{"formula": "tetragonal TiMoCN", "sg": "P4mm", "xc": "HSEsol+SOC", "volume per atom [A^3/atom]": 9.6}
{"formula": "monoclinic ordered Sn0.2Si0.4Ge0.4", "sg": "Cm", "xc": "SOGGA", "volume per atom [A^3/atom]": 23.4}
{"formula": "tetragonal BaSr2Zr3O9", "sg": "P4/mmm", "xc": "DFT (r2SCAN)", "volume per atom [A^3/atom]": 14.5}
{"formula": "hexagonal WSi2", "sg": "P6_222", "experiment": "WSi2 (I4/mmm): volume 13.48 Å³/atom (diffraction)", "xc": "AM05", "volume per atom [A^3/atom]": 13.2}
{"formula": "orthorhombic Na2HgBr4", "sg": "Cmmm", "xc": "PET-OMAD-S+D3(BJ) (machine-learned potential)", "volume per atom [A^3/atom]": 27.0}
{"formula": "SnPtS2Se2", "sg": "P-3m1", "case": "-1% biaxial strain in the (0001) plane", "xc": "rVV10", "volume per atom [A^3/atom]": 22.7}
{"formula": "orthorhombic ordered Sr0.5Ca0.5IrFeGe2", "sg": "C222", "xc": "hybrid DFT (HSE06)", "volume per atom [A^3/atom]": 18.4}
{"formula": "V3N", "sg": "P6322", "xc": "HSEsol", "volume per atom [A^3/atom]": 10.9}
{"formula": "tetragonal VIr2Rh", "sg": "P4/mmm", "case": "(110) plane strained biaxially by +1%", "xc": "BEEF-vdW", "volume per atom [A^3/atom]": 14.3}
{"formula": "tetragonal RbAgZnO2", "sg": "I4mm", "xc": "BLYP", "volume per atom [A^3/atom]": 20.9}
{"formula": "L12 TaRh3", "sg": "Pm-3m", "case": "-3.6% uniaxial strain along [110]", "experiment": "unstrained TaRh3 (Pm-3m): volume 14.38 Å³/atom (diffraction)", "xc": "r2SCAN+SOC", "volume per atom [A^3/atom]": 14.1}
{"formula": "monoclinic ordered Hf0.75Zr1.25Al", "sg": "Cm", "xc": "PET-OMat-S (machine-learned potential)", "volume per atom [A^3/atom]": 20.9}
{"formula": "PdAuZn", "sg": "Cm", "xc": "DFT (r2SCAN)", "volume per atom [A^3/atom]": 15.3}
{"formula": "tetragonal Mg2YCo2", "sg": "I4/mmm", "xc": "DFT (r2SCAN)", "volume per atom [A^3/atom]": 19.2}
{"formula": "orthorhombic TiTa3", "sg": "Immm", "case": "at 8 GPa", "xc": "rVV10", "volume per atom [A^3/atom]": 17.6}
{"formula": "tetragonal Zr4CdGa", "sg": "I422", "case": "+2% uniaxial deformation along [110]", "xc": "MACE-MPA-0 (machine-learned potential)", "volume per atom [A^3/atom]": 21.9}
{"formula": "orthorhombic CaPb4S5", "sg": "Immm", "xc": "PET-MAD-S 1.6 (machine-learned potential)", "volume per atom [A^3/atom]": 26.2}
{"formula": "AlSeCl", "sg": "P-1", "xc": "r2SCAN+D3(BJ)", "volume per atom [A^3/atom]": 26.1}
{"formula": "orthorhombic LaInO3", "sg": "Imma", "experiment": "LaInO3 (Pnma): volume 13.97 Å³/atom (295 K, diffraction)", "xc": "PET-OMat-S (machine-learned potential)", "volume per atom [A^3/atom]": 14.6}
{"formula": "monoclinic ordered PtSSe0.5Te0.5", "sg": "Pm", "xc": "vdW-DF3-opt1", "volume per atom [A^3/atom]": 19.8}
{"formula": "Hg3S2Se", "sg": "Immm", "xc": "MACE-MPA-0 (machine-learned potential)", "volume per atom [A^3/atom]": 22.8}
{"formula": "orthorhombic Cd2HgS2Te", "sg": "Imm2", "case": "(010) plane strained biaxially by +3%", "xc": "DFT (LDA)", "volume per atom [A^3/atom]": 28.1}
{"formula": "Zr2Te", "sg": "P63/mmc", "xc": "SCAN", "volume per atom [A^3/atom]": 24.3}
{"formula": "tetragonal Cs2HgSnSe4", "sg": "I-4", "xc": "DFT (r2SCAN)", "volume per atom [A^3/atom]": 36.6}
{"formula": "Al4As3Sb", "sg": "Pmm2", "xc": "PET-OMAD-S (machine-learned potential)", "volume per atom [A^3/atom]": 24.3}
{"formula": "tetragonal ordered MgGe0.5Si0.5N2", "sg": "I-4", "xc": "r2SCAN+D3(BJ)", "volume per atom [A^3/atom]": 11.0}
{"formula": "monoclinic TaTiW2", "sg": "P2/m", "xc": "SevenNet-0 (machine-learned potential)", "volume per atom [A^3/atom]": 16.6}
{"formula": "monoclinic ordered Ta0.5Nb0.5Ga", "sg": "Pm", "xc": "PET-MAD-S 1.6 (machine-learned potential)", "volume per atom [A^3/atom]": 16.4}
{"formula": "Na2CaHfTe4", "sg": "P2/m", "case": "-1.6% biaxial strain in the (001) plane", "xc": "HISS+SOC", "volume per atom [A^3/atom]": 30.0}
{"formula": "orthorhombic Zr2TiGeO8", "sg": "Imm2", "xc": "hybrid DFT (HSE06)", "volume per atom [A^3/atom]": 11.3}
{"formula": "cubic Ag7Sn", "sg": "Fm-3m", "case": "(111) plane strained biaxially by +1%", "xc": "DFT (r2SCAN)", "volume per atom [A^3/atom]": 18.2}
{"formula": "trigonal HfPtSe3Te", "sg": "P3m1", "case": "(0001) plane strained biaxially by +0.75%", "xc": "HSE06+D3(BJ)", "volume per atom [A^3/atom]": 23.2}